1. TiPt2Ni [I-4m2]: N12 ΔHf -0.70 eV per atom
2. BaVPO6 [P312]: DFT-PBEsol mean atomic volume 12.7 Å^3/atom [measured: BaVPO6 (P21/c): volume 13.70 Å³/atom (diffraction)]
3. Cs2TlVSe4 [I-42m]: DFT-r2SCAN mean atomic volume 36.0 Å^3/atom
4. Ca2AuZn2 [Immm]: DFT-HSE06 frequency of the lowest Γ-point optical mode (negative values denote imaginary frequencies) 55.86 cm-1
5. ordered In0.75Ga0.25P0.25Sb0.75 [R3m], 0.5 GPa: PET-OMat-S (machine-learned potential) mean atomic volume 31.9 Å^3/atom
6. CsCdGaCl6 [P312]: DFT-HSE06 computed min. direct gap 5.053 eV
7. NaLi5Cl3Br3 [P1]: DFT-r2SCAN highest phonon frequency at q = 0 for the cell used in the calculation 368.2 cm-1, Li2ClBr–Na2ClBr mixing energy (P-4m2 endmembers as reference) 4.894 meV atom⁻¹
8. ordered Mg0.2Cd0.4Hg0.4Te [Imm2]: r2SCAN50 computed min. direct gap 3.312 eV
9. SrCuGe3 [I4mm]: DFT-PBEsol (remark: without LO-TO splitting) highest optical phonon frequency at Γ 223 cm-1
10. LaFeC [P4/nmm]: WC density of states N(E) averaged over approximately EF ± 0.4 eV 1.005 states/eV per atom
11. BaCo2SbAs [I4mm]: DFT-PBEsol C33 88.96 GPa, C44 48.97 GPa, Voigt-Reuss-Hill Poisson ratio ν_VRH 0.284, polycrystalline P-wave velocity 4.105 km/s, aggregate shear-wave velocity VS 2.255 km/s, Debye characteristic temperature from elastic data 273.8 K
12. NaBrCl2 [P63/mmc]: DFT-PBEsol (remark: without LO-TO splitting) highest optical phonon frequency at Γ 316 cm-1